Simulation summary

Crystal	Space group	Case	Functional	Remark	Result	measured
Ti3Pd5	P4/mmm, No. 123	+1.6% biaxial strain in the (110) plane, other dimensions held	HSE06	doubtful: the k-mesh, or the interpolation on it, may be too coarse	electronic density of states near the Fermi level (within about 0.2 eV) 0.428 states/eV per atom	-
KLiSeO4	F-43m	-	MACE-MPA-0+D3(BJ) (machine-learned potential)	-	volume 18.8 Å3/atom	-
WMnO4	Cmmm, No. 65	-	r2SCAN	-	net magnetic moment μ 0.00 μB/atom	-
LaPtSi3	Fmm2, No. 42	-	r2SCAN	-	computed band gap 0.00 eV	-
TiAs	P63/mmc, No. 194	+4.5% uniaxial strain along [11-20], other dimensions held	PBEsol	-	electronic density of states near the Fermi level (within about 0.2 eV) 0.471 states/eV per atom; strain energy per atom 19.92 meV atom⁻¹; uniaxial stress σ (positive in tension) 8.108 GPa	-
Hf2InGa	P4/mmm	-	WC	doubtful	mean Fermi velocity ⟨vF⟩ 4.270 10⁵ m/s	-
HfZrTiS6	P3m1, No. 156	-0.75% uniaxial strain along [11-20]	HLE17	-	computed lowest direct band-gap energy E_dir 0.550 eV	-
Mg2HgZn2Se5	R3m, No. 160	-	PBEsol	-	K0 54 GPa	-
MgZn3O4	P-43m, No. 215	-	HSE06@PBE	-	computed band gap 3.10 eV	MgZn3O4 (alloy, P63mc): band gap 3.83 eV (film, optical absorption)
CaPb4Se3S2	Cm, No. 8	-	r2SCAN	-	a-axis length 13.53 angstrom; lattice parameter b 6.064 angstrom; lattice parameter c 9.570 angstrom; density 6.995 g/cc; avg. NN distance rNN 2.942 angstrom; β (conventional cell) 135.0 deg	-
CdHg3SeS2Te	Cm, No. 8	-	PET-MAD-S 1.6 (machine-learned potential)	-	volume 29.1 Å3/atom	-
Pt3Ir3GeSi2	P-62m, No. 189	-	PBEsol	-	lowest q = 0 optical phonon frequency ν_opt (minus sign if imaginary) -86.60 cm⁻¹	-
AuRhO2	R-3m, No. 166	-	r2SCAN	-	density 10.81 g/cc; avg. NN distance rNN 2.053 angstrom; a-axis length 3.100 angstrom; lattice parameter c 18.38 angstrom; average of the 6 shortest interatomic distances from the Rh site 2.049 angstrom	-
kesterite Cu2ZnSnSe4	I-4	-	PET-OMAD-S+D3(BJ) (machine-learned potential)	-	lowest q = 0 optical phonon frequency ν_opt (minus sign if imaginary) 53.55 cm⁻¹	-
Rb2ThCl4IBr	Cm, No. 8	on the lattice of Cs2ThCl4IBr	PET-OMat-S (machine-learned potential)	-	lowest q = 0 optical phonon frequency ν_opt (minus sign if imaginary) 11.06 cm⁻¹	-
InB3Sb2As2	Amm2, No. 38	-4.5% biaxial strain in the (001) plane	TM	doubtful: it relaxed to a cell whose proportions differ from the given one's by over 8%	volume 17.8 Å3/atom	-
Gd2Cu2GeSn	P-6m2, No. 187	-	SevenNet-l3i5 (machine-learned potential)	-	K0 75 GPa	-
CaMg2P2	P-3m1	-2.4% uniaxial strain along [0001]	r2SCAN	without LO-TO splitting	highest Γ-point phonon frequency 328 cm⁻¹	-
Ti2TaVGe2	P-4m2, No. 115	on the lattice of Ti2ZrVGe2	r2SCAN	-	lowest q = 0 optical phonon frequency ν_opt (minus sign if imaginary) 108.5 cm⁻¹	-
Zr2CO	R-3m, No. 166	-	PBEsol	without LO-TO splitting	highest Γ-point phonon frequency 641 cm⁻¹	-
Sr3InO	Pm-3m, No. 221	-	SevenNet-0 (machine-learned potential)	-	lowest q = 0 optical phonon frequency ν_opt (minus sign if imaginary) 77.30 cm⁻¹	-
Sc3Hf2AlRh6	Immm	-2.4% biaxial strain in the (010) plane	r2SCAN	without LO-TO splitting	highest Γ-point phonon frequency 283 cm⁻¹	-
Li6OTe2	Fm-3m, No. 225	-	HSE06	-	computed lowest direct band-gap energy E_dir 2.183 eV	-
Hg2Zn4S5Se	R3m, No. 160	-1% biaxial strain in the (0001) plane	PBEsol	-	volume 21.4 Å3/atom	-
LaTeCl	Pnma, No. 62	-	HSE06	-	computed lowest direct band-gap energy E_dir 1.592 eV	-
PdNb2S4Se2	C2/m, No. 12	+1% uniaxial strain along [010], other dimensions held	r2SCAN	-	electronic density of states near the Fermi level (within about 0.2 eV) 0.168 states/eV per atom	-
HgCd3S2Te2	P3m1	-	HSE06	-	computed band gap 0.53 eV	-
SiC	Pnnm, No. 58	-	LDA	-	volume 10.6 Å3/atom	SiC (R3m): volume 10.35 Å³/atom (diffraction)
NaLiRaSnSe4	I-4, No. 82	+1.2% uniaxial strain along [001]	r2SCAN	-	a-axis length 7.370 angstrom; lattice parameter c 8.745 angstrom; density 4.827 g/cc; avg. NN distance rNN 2.708 angstrom; shortest Sn nearest-neighbour distance 2.536 angstrom; distance from Sn to its farthest first-shell neighbor 2.536 angstrom	-
SrCaLi2P2	P-3m1, No. 164	-	PBEsol	without LO-TO splitting	highest Γ-point phonon frequency 442 cm⁻¹	-
wurtzite GaN	-	-	r2SCAN	-	volume 11.4 Å3/atom	volume 11.52 Å³/atom (diffraction)
Ni2Cu2Al	I4/mmm	+2% biaxial strain in the (001) plane	EAM (force field)	without LO-TO splitting	highest Γ-point phonon frequency 275 cm⁻¹	-